At the DFT-LDA level, monoclinic WHfO$_4$ in P2/c (remark: doubtful: it includes the strain energy of another functional's geometry) shows an energy of formation of -2.89 eV/atom.
At the r²SCAN level, TiSi2O6 in C222 (remark: doubtful) shows a mean electron mass of 3.61 m_e.
According to r²SCAN, InGa2AlSb4 in R3m (+3% biaxial strain in the (0001) plane, other dimensions held) has a mean distance to the nearest neighbour of 2.716 Å, a shortest distance from Al to its first shell of neighbours of 2.692 Å and a longest distance from Al to its first shell of neighbours of 2.757 Å.
At the PW91 level, a two-dimensional crystal of CuAlI$_4$ (+0.5% in-plane biaxial strain) shows an electron affinity of 4.29 eV.
According to GGA-PBE, rhombohedral Sb in R-3m (-2% biaxial strain in the (0001) plane) has a lattice constant a of 4.289 Å, a lattice constant c of 11.84 Å, a density of 6.432 g/cm³, a mean distance to the nearest neighbour of 2.928 Å, a shortest distance from Sb to its first shell of neighbours of 2.928 Å and a longest distance from Sb to its first shell of neighbours of 2.928 Å. In experiments on unstrained Sb (R-3m), the density is 6.62 g/cm³ (as-cast). In experiments on unstrained Sb (rhombohedral, R-3m), a = 4.307, c = 11.273 Å (hexagonal axes).
At the GGA-PBE level, orthorhombic Fe$_5$Co$_4$Ni in Cmmm (+2.4% (001) biaxial strain) shows a net moment of 2.13 μB/atom. When unstrained Fe5Co4Ni (alloy, Im-3m) is measured, the saturation moment per atom is 2.126 μB (300 K, VSM saturation at room temperature).
According to GGA-PBEsol, trigonal W$_2$MoO$_9$ in P-3m1 (+0.8% strain applied along the [0001] axis) (remark: doubtful: the gap is so narrow that the bands may be inverted) has a hole mass (harmonic mean over directions) of 1.685 m_e.
According to rVV10, trigonal GeBi$_2$Sb$_2$Te$_7$ in P3m1 has a lattice constant a of 4.418 Å, a lattice constant c of 24.10 Å, a density of 6.635 g/cm³ and a mean distance to the nearest neighbour of 3.095 Å.
At the SevenNet-l3i5+D3(BJ) (machine-learned potential) level, tetragonal Sr$_2$TiPbO$_6$ in I4/m shows an energy of formation of -2.50 eV/atom.
According to GGA-PBEsol, tetragonal BaMoSe$_4$ in I4$_1$/a has a hole mass (harmonic mean over directions) of 0.794 m_e.
According to GGA-PBE, trigonal Ga$_2$AlSb$_3$ in P3m1 has a density of 4.903 g/cm³, a mean distance to the nearest neighbour of 2.689 Å, a lattice constant a of 4.397 Å, a lattice constant c of 10.76 Å and a mean distance from the Sb site to its 4 nearest neighbours of 2.691 Å.
At the PET-OMAD-S (machine-learned potential) level, hexagonal platinum monosilicide in P6$_3$/mmc shows an elastic Debye temperature of 292.0 K.